[HSE06+D3] LaCl2Br in R-3m (remark: without LO-TO splitting): ω_max(Γ) = 264 cm-1
[DFT (LDA)] BeZn3S3Se in R3m (remark: doubtful: it includes the strain energy of another functional's geometry): ΔHf = -0.9 eV/atom
[DFT-HSE06] β-sodium thioantimonate: cell length a = 7.200 Å, density = 2.838 g/cm3, average distance from each atom to its closest neighbor = 2.566 Å; vs lab value: a = 7.191 Å (powder XRD)
[DFT (LDA)] Cu3Sn4 in C2/m, shear strain of +2.25% between the [100] and [010] directions: electronic density of states near the Fermi level (within about 0.2 eV) = 0.336 states/eV per atom, elastic strain energy = 1.182 meV/atom, shear stress = 0.859 GPa
[MEAM (force field)] CoNi5Al2 in I4/mmm: K0 = 186 GPa
[DFT-HSE06] Zr5Ru3 in P4/mmm, -2.25% uniaxial strain along [110] (remark: without LO-TO splitting): ω_max(Γ) = 264 cm-1
[r²SCAN+rVV10] MoBr6 in R-3, at 4 GPa: atomic volume = 25 Å³ per atom
[DFT-HSE06] Al3PSb2 in I-4m2, -1.5% biaxial strain in the (001) plane: calculated Eg (direct) = 1.445 eV
[SevenNet-l3i5 (machine-learned potential)] TiNb3CN3 in Pm-3m (remark: without LO-TO splitting): ω_max(Γ) = 504 cm-1
[DFT (LDA)] strontium stannate (SrSnO3) in R-3c: atomic volume = 13 Å³ per atom; vs lab value: SrSnO3 (Pnma): volume 13.07 Å³/atom (diffraction)
[OFR2] TaW2Mo2C5 in P3m1: electronic density of states near the Fermi level (within about 0.2 eV) = 0.288 states/eV per atom
[DFT-r2SCAN] CsYIn2I5Br in P1: harmonic average of the effective mass of holes over crystal directions = 0.742 m_0, largest normal-mode wavenumber at the simulation cell's Brillouin-zone center = 169.6 cm-1, mixing enthalpy with respect to R3 CsYIn2Br6 and R3 CsYIn2I6 = -0.297 meV/atom
[PBEsol+DMFT] Zr2Co2Ag in Immm: calculated band gap Eg = 0.0 eV
[DFT-PBEsol] ZnAlSbTe in R3m: lowest Γ-point phonon frequency excluding acoustic modes (imaginary reported as negative) = 43.80 cm-1
[r²SCAN+D3(BJ)] PtS2Cl6 in P-1, at 4 GPa: lowest Γ-point phonon frequency excluding acoustic modes (imaginary reported as negative) = 74.09 cm-1
[DFT-r2SCAN] Sc4HfTiIn6 in I4/mmm: cell length a = 4.433 Å, cell length c = 26.32 Å, density = 7.030 g/cm3, average distance from each atom to its closest neighbor = 3.104 Å, shortest center-to-vertex distance in the Hf coordination polyhedron = 3.074 Å, longest Hf–neighbour distance in the first coordination sphere = 3.135 Å